Computed values

N₃SO₂F [Cc, no. 9] by r²SCAN+rVV10 => theoretical E_g 4.89 eV
GeF4 [I-43m] by HSE06 => theoretical E_g 7.84 eV
AgSb₁₅Si₁₆Te₄₈ [R3, no. 146] by r²SCAN+rVV10 => theoretical E_g 0.00 eV
Ba8Sr23ScO32 [P4/mmm] by PBE0 => theoretical E_g 0.00 eV
ilmenite-type MnGeO3 [R-3] by r²SCAN+rVV10 => theoretical E_g 2.03 eV
TiY₂N₃ [Immm, no. 71] by r²SCAN => theoretical E_g 0.00 eV
Lu3Ga5O12 [Ia-3d] by HSE06 => theoretical E_g 5.19 eV [measured: optical gap = 5.53 eV (295 K, absorption onset)]
AlSiTe [R-3m] by an optimally tuned hybrid with spin-orbit coupling => theoretical E_g 1.58 eV